First-principles data

[PBEsol] GaB4As3PSb (P1, No. 1): formation enthalpy = 0.00 eV per atom
[MS-B86bl] SrSbAs (Cmcm, No. 63) (remark: doubtful: it includes the strain energy of another functional's geometry): formation enthalpy = -0.75 eV per atom
[optPBE-vdW] Si11C (P3m1, No. 156): formation enthalpy = 0.17 eV per atom
[r2SCAN+SOC] TiNb3C2N2 (I4/mmm) (remark: doubtful: it includes the strain energy of another functional's geometry): formation enthalpy = -1.09 eV per atom
[LDA] Sr4Br7Cl (Pm, No. 6): formation enthalpy = -2.65 eV per atom
[r2SCAN] Fr2PI3Br2 (Cm, No. 8): formation enthalpy = -1.15 eV per atom
[HSE06] Nb4Hf (R-3m, No. 166): formation enthalpy = 0.07 eV per atom
[PET-OMat-S (machine-learned potential)] Rh5CoMoGe (Pmmm, No. 47): formation enthalpy = -0.23 eV per atom
[r2SCAN] Cr3Si (Fm-3m) (remark: doubtful): formation enthalpy = -0.13 eV per atom; vs experiment: Cr3Si (Pm-3n): formation enthalpy -140 kJ/mol (298 K)
[revTPSS] BaNi2Ga2 (I4/mmm) (remark: doubtful: it includes the strain energy of another functional's geometry): formation enthalpy = -0.21 eV per atom
[PBEsol] InLaFr2I6 (Fm-3m, No. 225): formation enthalpy = -1.45 eV per atom
[PBEsol] HfZrCSb (P-6m2): formation enthalpy = -0.86 eV per atom
[PBEsol] LiAg2AsTe2Se2 (C2, No. 5): formation enthalpy = -0.16 eV per atom
[PBEsol] Zn2Cu2CdSe5 (R3m, No. 160): formation enthalpy = -0.38 eV per atom
[PET-OMat-S (machine-learned potential)] Ti3Ge (Cmcm, No. 63): formation enthalpy = -0.43 eV per atom
[HSE06] platinum monogermanide (R-3m, No. 166) (remark: doubtful: it includes the strain energy of another functional's geometry): formation enthalpy = -0.47 eV per atom; vs experiment: PtGe (Pnma): formation enthalpy -91 kJ/mol (by direct synthesis calorimetry)